{"compound": "Mg2Zn3S5", "space_group": "R3m", "system": "-3% biaxial strain in the (0001) plane", "method": "PET-MAD-S 1.6+D3(BJ) (machine-learned potential)", "strain-induced change in total energy [meV/atom]": 16.46, "mean biaxial stress (tension positive) [GPa]": -4.409}
{"compound": "Nb-Ti-Re compound Nb2TiRe", "space_group": "P2/m", "system": "(001) biaxial strain, ε = +2.4%", "method": "PET-OMAD-S (machine-learned potential)", "remark": "without LO-TO splitting", "highest-frequency Γ mode without LO–TO splitting [cm-1]": 247}
{"compound": "In4AsSb3", "space_group": "Amm2", "method": "PET-MAD-S 1.6 (machine-learned potential)", "atomic volume [A^3/atom]": 33.3}
{"compound": "orthorhombic zinc silicon nitride", "space_group": "Pna21", "system": "uniaxially strained by -3% along [001]", "method": "HSE06", "theoretical energy gap [eV]": 4.95}
{"compound": "HfSSe", "system": "free-standing 2D crystal", "method": "rSCAN", "remark": "doubtful", "CBM depth below vacuum [eV]": 5.06}
{"compound": "beta-Si3N4", "space_group": "P63/m", "system": "+1.5% biaxial strain in the (11-20) plane", "method": "SCAN", "theoretical smallest direct gap [eV]": 4.941, "experiment": "unstrained Si3N4 (cubic spinel, Fd-3m): band gap = 4.8 eV (powder, soft X-ray absorption and emission spectroscopy)"}
{"compound": "Al-In compound AlIn", "space_group": "P-6m2", "method": "PET-MAD-S 1.6 (machine-learned potential)", "atomic volume [A^3/atom]": 20.9}
{"compound": "W3NbS6Se2", "space_group": "P3m1", "method": "r2SCAN", "remark": "doubtful: it includes the strain energy of another functional's geometry", "formation energy [eV/atom]": -0.86}
{"compound": "C15b Laves phase MgCu4Sn", "system": "at 8 gigapascals", "method": "PBEsol", "atomic volume [A^3/atom]": 13.4}
{"compound": "tungsten molybdenum telluride W3MoTe8", "space_group": "Pm", "system": "+3% biaxial strain parallel to (001), zero out-of-plane strain", "method": "PBEsol", "density of states within about 0.4 eV of the Fermi energy [states/eV per atom]": 0.346}
{"compound": "Ga3N2As", "space_group": "P3m1", "system": "(0001) biaxial strain, ε = -0.5%", "method": "PET-OMat-S (machine-learned potential)", "atomic volume [A^3/atom]": 15.1}
{"compound": "YLuCl6", "system": "sheet, +1.5% biaxial strain in its plane", "method": "PBEsol", "average distance from each atom to its closest neighbor [angstrom]": 2.589, "thickness between the outermost atoms [angstrom]": 2.940, "min. Cl–1NN distance [angstrom]": 2.583, "maximum distance from Cl to its first-shell neighbors [angstrom]": 2.635}